When the copper tantalum sulfide CuTaS$_{3}$ (Pnma) is calculated with DFT (PBE), the average volume per atom is 20.3 Å3/atom. When it is measured, the volume is 19.80 Å³/atom (diffraction). When NpGa2 (P4332) is calculated with r2SCAN meta-GGA, the average volume per atom is 22.8 Å3/atom. We ran r2SCAN+D4 on LuBiCl6 (P21/m) and found that its average volume per atom is 24.9 Å3/atom. When CaTiN2 (P21/c) is calculated with DFT (PBE), the average volume per atom is 15.7 Å3/atom. Experimentally, CaTiN2 (Pmmn) has a volume of 13.41 Å³/atom (293 K, diffraction). We ran r2SCAN meta-GGA on Ta$_{2}$Ru$_{3}$Pd$_{3}$ intermetallic (Pmmm) and found that its average volume per atom is 14.8 Å3/atom. When the indium hafnium niobium oxide InHf$_{2}$NbO$_{8}$ (P2) is calculated with r2SCANh, the average volume per atom is 12.1 Å3/atom. We ran r2SCAN+rVV10 on KNaAlF5 (P4/mmm) and found that its average volume per atom is 14.3 Å3/atom. We ran vdW-DF3-opt2 on the lithium scandium oxide LiScO (P4/nmm) and found that its average volume per atom is 12.8 Å3/atom. When the lithium nickel manganese fluoride Li$_{3}$NiMn$_{2}$F$_{12}$ (I4$_{1}$md) is calculated with r2SCAN+U, the average volume per atom is 10.7 Å3/atom. We ran r2SCAN+rVV10 on NaMg$_{2}$PBr$_{2}$ (R$\bar{3}$m) and found that its average volume per atom is 25.1 Å3/atom. We ran r2SCAN meta-GGA on Al1 Eu1 Li2 O4 (I-42m) and found that its average volume per atom is 10.5 Å3/atom. We ran r2SCAN+rVV10 on the cesium gold sulfide CsAu$_{3}$S$_{2}$ (P$\bar{3}$m1) and found that its average volume per atom is 27.8 Å3/atom. When it is measured, the volume is 28.11 Å³/atom (diffraction). When the potassium aluminum phosphide K$_{3}$AlP$_{2}$ (Ibam) is calculated with r2SCAN meta-GGA, the average volume per atom is 28.9 Å3/atom. Experimentally, K3AlP2 (P-1) has a volume of 29.67 Å³/atom (diffraction). When Sr2FeMoO6 (Fm-3m) is calculated with DFT (PBE), the average volume per atom is 12.6 Å3/atom. Experiment gives Sr2FeMoO6 (I4/mmm) a volume of 12.28 Å³/atom (diffraction). When grossular (Ca$_{3}$Al$_{2}$Si$_{3}$O$_{12}$) is calculated with r2SCAN meta-GGA, the average volume per atom is 10.4 Å3/atom. As measured, it has a volume of 10.44 Å³/atom (diffraction). We ran DFT (PBE) on the silver iron oxide AgFeO$_{2}$ (Pna2$_{1}$) and found that its average volume per atom is 14.1 Å3/atom. In experiments on AgFeO2 (R-3m), the volume is 12.39 Å³/atom (diffraction).